First-principles data

PBEsol predicts that Rh3Ni4 intermetallic [I4/mmm] (remark: without LO-TO splitting) has a highest-frequency Γ mode without LO–TO splitting of 268 cm-1.

MACE-MPA-0 (machine-learned potential) predicts that Rb2K2OBr2 [I4/mmm] (remark: without LO-TO splitting) has a highest-frequency Γ mode without LO–TO splitting of 276 cm-1.

PET-OMat-S (machine-learned potential) predicts that barium palladium telluride (BaPdTe) [I41md] (remark: without LO-TO splitting) has a highest-frequency Γ mode without LO–TO splitting of 141 cm-1.

PET-OMAD-S (machine-learned potential) gives Mg2Y3In [P4/mmm] (remark: without LO-TO splitting) a highest-frequency Γ mode without LO–TO splitting of 220 cm-1.

PBEsol predicts that Pd3InSn intermetallic [C2/m] (remark: without LO-TO splitting) has a highest-frequency Γ mode without LO–TO splitting of 197 cm-1.

PET-OMat-S (machine-learned potential) predicts that Ag2Cu3 intermetallic [R-3m] (remark: without LO-TO splitting) has a highest-frequency Γ mode without LO–TO splitting of 234 cm-1.

EAM (force field) gives TiW4 [I4/m] (remark: without LO-TO splitting) a highest-frequency Γ mode without LO–TO splitting of 290 cm-1.

PET-OMAD-S (machine-learned potential) gives ordered InAs0.8Sb0.2 [Imm2] (remark: without LO-TO splitting) a highest-frequency Γ mode without LO–TO splitting of 217 cm-1.

r2SCAN predicts that Fe5Pt3PdNi intermetallic [P4mm] (remark: without LO-TO splitting) has a highest-frequency Γ mode without LO–TO splitting of 263 cm-1.

PBEsol predicts that LaRuCo2 [R3m] (remark: without LO-TO splitting) has a highest-frequency Γ mode without LO–TO splitting of 256 cm-1.

r2SCAN gives CaPd2SiP [I4mm] (remark: without LO-TO splitting) a highest-frequency Γ mode without LO–TO splitting of 436 cm-1.

MACE-MPA-0 (machine-learned potential) gives AlAsO4 [Cmmm] (remark: without LO-TO splitting) a highest-frequency Γ mode without LO–TO splitting of 795 cm-1.

PBEsol predicts that scandium nitride (Sc6N5) [C2/m] (remark: without LO-TO splitting) has a highest-frequency Γ mode without LO–TO splitting of 595 cm-1.

PBEsol gives Fe6CoPd5 intermetallic [Immm] (remark: without LO-TO splitting) a highest-frequency Γ mode without LO–TO splitting of 261 cm-1.

PBEsol gives LaRu2GeSi [I4mm] (remark: without LO-TO splitting) a highest-frequency Γ mode without LO–TO splitting of 391 cm-1.

PBEsol predicts that magnesium titanium oxide (MgTiO3) [P-1] (remark: without LO-TO splitting) has a highest-frequency Γ mode without LO–TO splitting of 853 cm-1. In experiments on MgTiO3 (R-3), the highest zone-centre phonon is 714 cm⁻¹ (powder, 293 K, Raman spectroscopy).

SevenNet-l3i5 (machine-learned potential) predicts that Ti4AgZn [P4/mmm] (remark: without LO-TO splitting) has a highest-frequency Γ mode without LO–TO splitting of 266 cm-1.

PBEsol predicts that MgHg2SSe2 [Cmc21] (remark: without LO-TO splitting) has a highest-frequency Γ mode without LO–TO splitting of 347 cm-1.

PBEsol gives CrRh2Co [I4/mmm] (remark: doubtful; without LO-TO splitting) a highest-frequency Γ mode without LO–TO splitting of 258 cm-1.

PET-OMat-S (machine-learned potential) gives Ca3In3Sn2 intermetallic [Cmcm] (remark: without LO-TO splitting) a highest-frequency Γ mode without LO–TO splitting of 162 cm-1.

PET-OMAD-S (machine-learned potential) gives Hf3RuCu2 intermetallic [P4/mmm] (remark: without LO-TO splitting) a highest-frequency Γ mode without LO–TO splitting of 163 cm-1.

PBEsol predicts that lanthanum gold bromide (La4AuBr5) [C2/m] (remark: without LO-TO splitting) has a highest-frequency Γ mode without LO–TO splitting of 162 cm-1.

MACE-MPA-0+D3(BJ) (machine-learned potential) predicts that Al2Si2O7 [C2/m] (remark: without LO-TO splitting) has a highest-frequency Γ mode without LO–TO splitting of 1238 cm-1.

PBEsol gives vanadium niobium oxide (VNbO4) [Pbcn] (remark: without LO-TO splitting) a highest-frequency Γ mode without LO–TO splitting of 737 cm-1.